r2SCAN meta-GGA run on Re2C (P63/mmc, No. 194) finished: unit cell dimension a = 2.846 Å, length of lattice vector c = 9.844 Å; vs experimental value: a = 2.842, c = 9.858 Å (powder XRD)